Calculated properties

With PET-OMAD-S (machine-learned potential), we obtain for ZnAgPtPd in I4/mmm a Hill shear modulus of 51.63 GPa, a VRH Young's modulus of 140.0 GPa, a c11 of 217.4 GPa, a c12 of 120.0 GPa, a c13 of 148.9 GPa and a c33 of 190.0 GPa. Calculations on IAtCl2 in P-1 with rVV10 yield a Hill shear modulus of 5.99 GPa, a VRH Young's modulus of 15.72 GPa and a Voigt-Reuss-Hill Poisson ratio ν_VRH of 0.313. Calculations on FeMo4Ti5 in P4/mmm with SevenNet-l3i5 (machine-learned potential) yield a Hill shear modulus of 48.58 GPa, a VRH Young's modulus of 135.1 GPa, a c11 of 274.2 GPa, a c12 of 166.9 GPa, a c13 of 170.6 GPa and a c33 of 282.2 GPa. Calculations on Ta6GeSb in Pm-3 with MACE-MPA-0 (machine-learned potential) yield a Hill shear modulus of 77.96 GPa, a VRH Young's modulus of 209.6 GPa, a c11 of 352.5 GPa, a c12 of 159.6 GPa, a c44 of 67.59 GPa and a Voigt-Reuss-Hill Poisson ratio ν_VRH of 0.344. Calculations on Ni2Co4Fe2Mn in P3m1 with PET-OMat-S (machine-learned potential) yield a Hill shear modulus of 76.71 GPa, a VRH Young's modulus of 196.8 GPa, a c11 of 293.3 GPa, a c12 of 107.2 GPa, a c13 of 57.21 GPa and a c33 of 327.2 GPa. Calculations on CuAsSeTe in R-3m with PET-OMat-S+D3(BJ) (machine-learned potential) yield a Hill shear modulus of 19.76 GPa, a VRH Young's modulus of 52.36 GPa, a c11 of 89.51 GPa, a c12 of 46.64 GPa, a c13 of 27.43 GPa and a c33 of 74.13 GPa. Calculations on Ag6La2Ca in P6/mmm with PET-OMat-S (machine-learned potential) yield a Hill shear modulus of 13.57 GPa, a VRH Young's modulus of 37.11 GPa, a c11 of 87.42 GPa, a c12 of 59.60 GPa, a c13 of 38.04 GPa and a c33 of 39.09 GPa. Calculations on Co8Ag in I4/mmm with PET-OMat-S (machine-learned potential) yield a Hill shear modulus of 78.34 GPa, a VRH Young's modulus of 202.6 GPa, a c11 of 277.0 GPa, a c12 of 83.14 GPa, a c13 of 130.4 GPa and a c33 of 228.8 GPa. Calculations on Pt3Ru4 in I4/mmm with PET-OMat-S (machine-learned potential) yield a Hill shear modulus of 129.9 GPa, a VRH Young's modulus of 334.8 GPa, a c11 of 511.9 GPa, a c12 of 99.32 GPa, a c13 of 189.1 GPa and a c33 of 399.1 GPa. Calculations on NiPt5GeSi2 in I-4m2 with PET-OMat-S (machine-learned potential) yield a Hill shear modulus of 52.07 GPa, a VRH Young's modulus of 142.3 GPa, a c11 of 245.3 GPa, a c12 of 174.8 GPa, a c13 of 145.1 GPa and a c33 of 197.5 GPa. Calculations on SnGe3C2 in P3m1 with PET-OMat-S (machine-learned potential) yield a Hill shear modulus of 52.64 GPa, a VRH Young's modulus of 131.6 GPa, a c11 of 151.7 GPa, a c12 of 52.58 GPa, a c13 of 46.80 GPa and a c33 of 198.7 GPa. Calculations on CuFe2Zr3 in P4/mmm with SevenNet-l3i5 (machine-learned potential) yield a Hill shear modulus of 27.90 GPa, a VRH Young's modulus of 78.15 GPa, a c11 of 184.8 GPa, a c12 of 114.3 GPa, a c13 of 110.3 GPa and a c33 of 150.3 GPa. Calculations on SnLiNO in Pmmn (lattice fixed to that of LiTiNO) with PBEsol yield a Hill shear modulus of 126.2 GPa, a VRH Young's modulus of 321.8 GPa, a Voigt-Reuss-Hill Poisson ratio ν_VRH of 0.276, a polycrystalline longitudinal sound velocity of 7.518 km/s and a polycrystalline transverse sound velocity of 4.185 km/s. Calculations on SrLi2Au2Al2 in R-3m with PET-OMat-S (machine-learned potential) yield a Hill shear modulus of 12.44 GPa, a VRH Young's modulus of 33.93 GPa, a c11 of 97.40 GPa, a c12 of 45.38 GPa, a c13 of 22.31 GPa and a c33 of 42.73 GPa. Calculations on Hf4C3N in Cmmm with MACE-MPA-0 (machine-learned potential) yield a Hill shear modulus of 206.9 GPa, a VRH Young's modulus of 502.9 GPa, a Voigt-Reuss-Hill Poisson ratio ν_VRH of 0.215, a polycrystalline longitudinal sound velocity of 6.638 km/s, a polycrystalline transverse sound velocity of 3.999 km/s and a Debye temperature derived from elastic moduli of 571.0 K. With MACE-MPA-0 (machine-learned potential), we obtain for Ti3V3MoCo in Fmm2 a Hill shear modulus of 22.96 GPa, a VRH Young's modulus of 65.03 GPa, a highest Gamma-point phonon wavenumber of the calculated cell of 260.5 cm-1, a ΔE vs. R-3 order of 10.26 meV/atom, a Voigt-Reuss-Hill Poisson ratio ν_VRH of 0.416 and a polycrystalline longitudinal sound velocity of 4.934 km/s. Calculations on Al4InP2As3 in Imm2 with PET-MAD-S 1.6 (machine-learned potential) yield a Hill shear modulus of 39.41 GPa, a VRH Young's modulus of 99.16 GPa, a Voigt-Reuss-Hill Poisson ratio ν_VRH of 0.258, an empirically estimated Vickers hardness of 5.951 GPa, a polycrystalline longitudinal sound velocity of 5.716 km/s and a polycrystalline transverse sound velocity of 3.264 km/s. With PET-OMAD-S (machine-learned potential), we obtain for GaTi3C2 MAX phase a Hill shear modulus of 114.6 GPa, a VRH Young's modulus of 276.5 GPa, a c11 of 323.3 GPa, a c12 of 91.21 GPa, a c13 of 79.92 GPa and a c33 of 271.6 GPa. Calculations on rock-salt SrO in Fm-3m with r2SCAN+rVV10 yield a Hill shear modulus of 61.54 GPa, a VRH Young's modulus of 152.2 GPa, a Voigt-Reuss-Hill Poisson ratio ν_VRH of 0.237, a polycrystalline longitudinal sound velocity of 5.955 km/s, a polycrystalline transverse sound velocity of 3.497 km/s and a Debye temperature derived from elastic moduli of 448.0 K. Measurements on it find a shear modulus of 59 GPa (cubic, 293 K, polycrystal average from single-crystal data), a Young's modulus of 143 GPa (cubic, 293 K, polycrystal average from single-crystal data), a Poisson's ratio of 0.235 (isotropic average of measured elastic constants), a longitudinal speed of sound of 5.674 km/s (rock salt, single crystal, 300 K, Hill average from single-crystal constants, ultrasonic pulse), a transverse speed of sound of 3.423 km/s (rock salt, single crystal, 298 K, Hill average from single-crystal constants, ultrasonic pulse) and a Debye temperature of 438.1 K (rock salt, 298 K, from elastic constants, Hill average of single-crystal elastic constants, ultrasonic pulse). With r2SCAN, we obtain for Bi2MgO6 in P-31m a Hill shear modulus of 51.80 GPa, a VRH Young's modulus of 134.3 GPa, a c11 of 227.8 GPa, a c12 of 119.5 GPa, a c13 of 63.54 GPa and a c33 of 121.3 GPa. With MACE-MPA-0 (machine-learned potential), we obtain for AlHf2 in Cmcm a Hill shear modulus of 44.16 GPa, a VRH Young's modulus of 116.9 GPa, a Voigt-Reuss-Hill Poisson ratio ν_VRH of 0.323, a polycrystalline longitudinal sound velocity of 3.978 km/s, a polycrystalline transverse sound velocity of 2.033 km/s and a Debye temperature derived from elastic moduli of 250.2 K. Calculations on CuCo2Hf2 in P4/mbm with PET-OMat-S (machine-learned potential) yield a Hill shear modulus of 43.64 GPa, a VRH Young's modulus of 119.2 GPa, a c11 of 188.3 GPa, a c12 of 117.5 GPa, a c13 of 135.2 GPa and a c33 of 181.2 GPa. With SevenNet-l3i5 (machine-learned potential), we obtain for Al7CoW2Ti2 in Imm2 a Hill shear modulus of 42.93 GPa, a VRH Young's modulus of 117.5 GPa, a Voigt-Reuss-Hill Poisson ratio ν_VRH of 0.368, a polycrystalline longitudinal sound velocity of 5.570 km/s, a polycrystalline transverse sound velocity of 2.543 km/s and a Debye temperature derived from elastic moduli of 347.4 K. Calculations on WNa2F6 in Immm with SevenNet-l3i5 (machine-learned potential) yield a Hill shear modulus of 24.26 GPa, a VRH Young's modulus of 63.02 GPa, a Voigt-Reuss-Hill Poisson ratio ν_VRH of 0.299, a polycrystalline longitudinal sound velocity of 4.158 km/s, a polycrystalline transverse sound velocity of 2.227 km/s and a Debye temperature derived from elastic moduli of 315.2 K.